1. AgCrTe2 (#160), neutral interstitial carbon atom, 28-atom supercell: DFT (PBE) largest shift of a host atom 2.635 Å
2. AlBN2 (#156), (11-20) face, 8.6 Å thick layer: PET-MAD-S 1.6+D3(BJ) (machine-learned potential) surface energy 1.27 J/m²
3. ordered Ge1.5Si1.5N4 (#6), aluminum replacing germanium (site 3 of 3), 16.7% Al doping: r2SCAN meta-GGA (remark: doubtful: the moment doesn't fit the electron count, so bands are partly filled on this k-mesh) net spin moment of the cell 0.768 μB, largest spin moment on one atom 0.115 μB
4. zircon (ZrSiO4): LAK computed smallest direct gap 5.610 eV
5. anosovite-type Ta3N5, (001) face, 10.3 Å thick layer: DFT (PBE) ionization potential 4.81 eV [expt.: Ta3N5 (orthorhombic, Cmcm): ionisation energy = 6.2 eV (nanostructure, UPS)]
6. Ti2Ni2Cu2Al9 (#156), cobalt replacing nickel (next to 8 Al and 3 Ti), 25% Co doping: DFT (PBE) density of states within about 0.4 eV of the Fermi level 0.462 states/eV per atom
7. ZnCd3Te3Se (#160): PET-OMat-S (machine-learned potential) bulk modulus 39 GPa
8. rock salt CaSe (#225): DFT (PBE) lattice constant a 5.963 Å, density 3.729 g/cm³, mean distance to the nearest neighbour 2.982 Å, shortest distance between two atoms 2.982 Å [expt.: a = 5.924 Å, density = 3.77 g/cm³ (B1)]
9. ZrNbN2 (#51): DFT (PBEsol) lattice constant a 5.471 Å, lattice constant b 3.058 Å, lattice constant c 5.300 Å
10. GaAl2P3 (#156), (11-20) face, 9.7 Å thick layer: revPBE electron affinity 4.42 eV
11. ordered PdSi0.75Ge0.25 (#146): PET-OMAD-S (machine-learned potential) shear modulus (Hill average) 22.35 GPa, Young's modulus (Hill average) 64.00 GPa, highest zone-centre vibration of the computed cell 287.1 cm⁻¹, energy of mixing from PdSi and PdGe in the P213 structure 7.825 meV/atom, Poisson's ratio (Hill average) 0.432, longitudinal speed of sound in a polycrystal 4.686 km/s
12. Cu2InGaS4 (#82), neutral missing indium atom, 32-atom supercell, referenced to the pure elements: DFT (PBEsol) (remark: doubtful: it includes the strain energy of another functional's geometry) defect formation energy 3.16 eV
13. In2S3 (#167), (0001) face, 6.0 Å thick layer: HSE06@PBE ionization potential 6.55 eV
14. rutile GeO2 (P42/mnm): PBE+D3(BJ) computed band gap 1.19 eV [expt.: band gap = 4.68 eV (rutile, 10 K, optical absorption)]
15. ordered Mg0.6Zn0.4O (#12): rigid-ion Morse (force field) shear modulus (Hill average) 105.4 GPa, Young's modulus (Hill average) 263.8 GPa, Poisson's ratio (Hill average) 0.251, longitudinal speed of sound in a polycrystal 7.926 km/s, transverse speed of sound in a polycrystal 4.571 km/s, elastic Debye temperature 717.6 K
16. Mg2Hg2SeS3 (#42): PET-OMat-S+D3(BJ) (machine-learned potential) volume 24.8 Å³ per atom
17. GeSn2SiO8 (P3): PBE+D3 hole mass (harmonic mean over directions) 3.015 m_e
18. PbSi5C6 (P3m1), neutral C vacancy (site 1 of 6), 36-atom cell: DFT (PBE) (remark: doubtful: the moment doesn't fit the electron count, so bands are partly filled on this k-mesh) net spin moment of the cell 0.560 μB, largest spin moment on one atom 0.072 μB
19. ScPtIn (P31m), neutral In vacancy, 27-atom cell: DFT (PBEsol) mean outward shift of the defect site's first shell of neighbours -0.146 Å, largest shift of a host atom 0.383 Å
20. hcp Ag (#194), (10-10) face, 4.9 Å thick layer: DFT (PBEsol) (remark: doubtful) density of states within about 0.2 eV of the Fermi level 0.256 states/eV per atom
21. Ge2N2O (#36): DFT (PBE) volume 14.3 Å³ per atom [expt.: volume = 13.68 Å³/atom (diffraction)]
22. ordered Hf0.5Zr0.5Se2 (#166), (11-20) face, 7.4 Å thick layer: DFT (PBEsol) mean distance to the nearest neighbour 2.622 Å, distance between the film's outermost nuclei 5.329 Å, shortest distance between two atoms 2.599 Å
23. ScBi2SbTe6, lead replacing bismuth (site 2 of 2) in a sheet, 1 out of 4: DFT (PBEsol) lattice constant a 4.221 Å, lattice constant b 7.430 Å, height between the outermost atoms 7.349 Å, mean distance from the doped site to its 6 nearest neighbours 3.182 Å, change in area per atom -0.333 %
24. BP (#194), two-dimensional crystal, 2 monolayers: DFT-LDA mean electron mass 0.07 electron masses